Computed values

At the r²SCAN level, Mg$_2$CaAs$_2$ in No. 164 shows a V/N of 23.3 Å³ per atom. In the lab, it shows a volume of 23.26 Å³/atom (diffraction).

At the SevenNet-0 (machine-learned potential) level, MgZn5S3Se3 in P3m1 shows a V/N of 22.4 Å³ per atom.

According to PBEsol, a 2D form of Sb$_4$S$_3$Se$_3$ (both in-plane lattice constants changed by +1%) (remark: doubtful) has an electron affinity (EA) of 4.62 eV.

According to PBE, CdZnSSe in Pmc21 has a calculated lowest direct bandgap of 1.076 eV. In the lab, Cd0.5Zn0.5S0.5Se0.5 (wurtzite, P63mc) shows a band gap of 2.43 eV (film, 300 K, optical transmission).

At the PBEsol level, AgAlAs₂P₂ in C2 (at 0.5 GPa) shows a maximum distance from Al to its first-shell neighbors of 2.535 Å and a volume strain ε$_V$ of -0.815 %.

At the PBE level, Pd$_2$CaAs$_2$ in No. 139 shows a mass per unit volume of 6.868 g/cm^3, an average nearest-neighbor distance of 2.681 Å, a length of lattice vector a of 4.357 Å, a c lattice constant of 10.26 Å and a Ca-site bond length averaged over the 16 nearest neighbours of 3.344 Å. As measured, Pd2CaAs2 (I4/mmm) has a = 4.299, c = 10.102 Å.

At the WC level, Fe2Co2N in P4/mmm (at 10 GPa) shows an electronic DOS in a window of about ±0.2 eV centered on the Fermi energy of 0.959 states/eV per atom, a spin polarization P close to the Fermi level of -22.75 % and a maximum site-projected spin moment of 2.163 μ_B.

According to PBEsol, PSe$_2$F in No. 38 has a formation energy per atom of -0.42 eV per atom.

According to r²SCAN, Sn4SiGe5 in Imm2 (+3% biaxial strain in the (001) plane, other dimensions held) has an electronic DOS in a window of about ±0.2 eV centered on the Fermi energy of 0.064 states/eV per atom, an energy difference ΔE with respect to the unstrained lattice of 18.91 meV atom⁻¹ and an average in-plane stress (tensile positive) of 3.454 GPa.

At the HSE06@PBE level, SiO2 in Cc (at 2 GPa) shows a calculated band gap of 7.65 eV. In the lab, SiO2 (phase not stated) at ambient pressure shows a band gap of 9.0 eV (indirect).

According to PBEsol, Ir$_2$BaB$_2$ in No. 139 has an electronic DOS in a window of about ±0.2 eV centered on the Fermi energy of 0.254 states/eV per atom, a free-carrier plasma energy averaged over all directions of 3.330 eV, a Drude plasma frequency for light polarized in the basal plane of 3.584 eV, a Drude plasma energy ħω_p along the c axis of 2.755 eV, a product of resistivity and electron mean free path, averaged over directions of 25.14 10⁻¹⁶ Ω m² and a ρλ figure of merit for basal-plane transport of 21.65 10⁻¹⁶ Ω m².

At the PET-OMat-S (machine-learned potential) level, Zr$_5$SiN$_8$ in No. 166 shows a bulk elastic modulus of 194 GPa.

At the r²SCAN level, TiZrO$_4$ in No. 13 (under biaxial strain of +2% in the (010) plane) shows a calculated band gap of 3.26 eV. Experiment gives unstrained TiZrO4 (alloy, Pbcn) a band gap of 3.65 eV (diffuse reflectance at room temperature).

At the PET-OMat-S (machine-learned potential) level, GaMn$_6$Ge in No. 123 (remark: without LO-TO splitting) shows a highest phonon wavenumber at q = 0 (without LO–TO splitting) of 292 cm^-1.

At the PBE level, InHf$_3$N$_4$ in No. 221 shows a ν$_H$ of 0.287, an aggregate compressional wave velocity V$_P$ of 5.565 km/s, a shear sound speed (polycrystalline) of 3.039 km/s and a Debye characteristic temperature from elastic data of 439.0 K.

At the GFN1-xTB (tight binding) level, Al$_4$GaAs$_5$ in No. 44 shows a V/N of 22.1 Å³ per atom.